Calculated properties

Task: estimate the PET-MAD-S 1.6 (machine-learned potential) result for ordered ZnS0.5Se0.5 (space group F-43m).
Answer: formation energy -0.9 eV/atom

Q: What does DFT (PBE) give for Mg6SnZnSe8 (space group C2/m) (-1% biaxial strain in the (001) plane)?
A: The theoretical energy gap is 0.3 eV.

Task: estimate the HSE06@PBE result for ordered Mg0.5Zn0.5Te (space group P-4m2) (+0.8% isotropic strain within the (110) plane).
Answer: theoretical energy gap 2.2 eV

Q: What does DFT (PBE) give for SnWSe4 (space group P-3m1) (remark: doubtful: it includes the strain energy of another functional's geometry)?
A: The formation energy is -0.2 eV/atom.

Q: What does DFT (PBEsol) give for Ti3MoN2 (space group Imm2) (-2% isotropic strain within the (100) plane)?
A: The cell volume per atom is 12 A^3/atom.

Task: estimate the DFT (PBE) result for CuPt-ordered In0.5Ga0.5Sb ((0001) plane strained biaxially by -2.25%, remaining dimensions unchanged).
Answer: strain energy 11.07 meV per atom and half-trace of the in-plane stress tensor (compression negative) -2.444 GPa

Q: What does r2SCAN meta-GGA give for ScRuGe (space group P-62m) (-1.2% isotropic strain within the (0001) plane)?
A: The cell parameter a is 6.879 Å, the c is 3.512 Å, the ρ is 7.569 g/cm3, the mean distance to the closest neighbouring atom is 2.589 Å, the minimum first-shell distance around Sc is 2.735 Å and the distance from Sc to its farthest first-shell neighbor is 2.990 Å.
In experiments on unstrained ScRuGe (P-62m), a = 6.948 Å (Guinier powder X-ray diffraction).

Task: estimate the PET-OMat-S (machine-learned potential) result for ordered Cd0.875Zn0.125S0.5Te0.5 (space group R3m) (under uniaxial strain of +2% in the [0001] direction).
Answer: strain energy 2.168 meV per atom and σ (uniaxial, tension positive) 1.187 GPa

Task: estimate the PBEsol+SOC result for a free-standing 2D crystal of WTe2.
Answer: electron affinity χ 3.6 eV

Q: What does rev-vdW-DF2 give for HfVTe4 (space group P2/m)?
A: The cell parameter a is 6.552 Å, the b is 3.791 Å, the c is 6.613 Å, the ρ is 7.481 g/cm3, the mean distance to the closest neighbouring atom is 2.771 Å and the conventional unit-cell parameter β is 90.16 degrees.

Task: estimate the RPBE result for MnP-type CrP.
Answer: cell volume per atom 12 A^3/atom
When CrP (Pnma) is measured, the volume is 12.47 Å³/atom (diffraction).

Q: What does DFT (PBE) give for GeSi5N8 (space group Pm) (+3% uniaxial strain along [010]) (remark: doubtful)?
A: The strain energy is 13.36 meV per atom.

Task: estimate the DFT (PBEsol) result for ordered Cd0.25Zn0.75O (space group P4/mmm).
Answer: formation energy -1.2 eV/atom

Q: What does PBE0 give for 3R-WS2 (space group R3m)?
A: The theoretical direct band gap is 3.152 eV.
Experiment gives WS2 (R3m) a smallest direct gap of 2.06 eV (3R, 77 K, A exciton transition energy, exciton binding not added).

Q: What does MACE-MPA-0 (machine-learned potential) give for rutile-type CaBr2 (under uniaxial strain of +1% in the [110] direction)?
A: The strain energy is 0.419 meV per atom and the σ (uniaxial, tension positive) is 0.386 GPa.

Task: estimate the PBE+D3(BJ) result for AlBAs2 (space group P-6m2) (remark: doubtful).
Answer: softest optical mode frequency at q = 0 (negative if unstable) -229.4 cm⁻¹

Q: What does MACE-MPA-0 (machine-learned potential) give for YCu2GaO4 (space group P-3m1) (with the lattice vectors of ScCu2GaO4)?
A: The bulk modulus K is 176 GPa.

Task: estimate the PBE+D3 result for Na2LiGa3S3Se3 (space group P31c) (remark: doubtful: it includes the strain energy of another functional's geometry).
Answer: formation energy -0.9 eV/atom

Q: What does EAM (force field) give for Fe2CoPt (space group Immm)?
A: The Hill-averaged shear modulus GH is 86.54 GPa, the modulus of elasticity (Hill average) is 232.5 GPa, the Poisson's ratio from the Hill-averaged bulk and shear moduli is 0.343, the polycrystalline longitudinal sound velocity is 5.247 km/s, the transverse sound velocity vt of the polycrystalline aggregate is 2.563 km/s and the elastic-constant Debye temperature TD is 379.5 K.

Task: estimate the LAK result for ordered In0.75Al0.25N (space group Pm).
Answer: theoretical direct band gap 0.954 eV

Task: estimate the MACE-MPA-0 (machine-learned potential) result for CrTi2VC4 (space group C2/m) (-0.8% isotropic strain within the (100) plane).
Answer: strain energy 2.080 meV per atom and half-trace of the in-plane stress tensor (compression negative) -4.574 GPa

Task: estimate the AM05 result for InAl2Sb3 (space group P3m1) (under uniaxial strain of +1% in the [1-100] direction).
Answer: theoretical direct band gap 0.347 eV

Task: estimate the DFT (PBE) result for TiGeO4 (space group P-421m).
Answer: cell volume per atom 10 A^3/atom

Task: estimate the GLLB-SC result for SnZnSe2 (space group R3m) (remark: doubtful).
Answer: average electron effective mass 0.18 m_e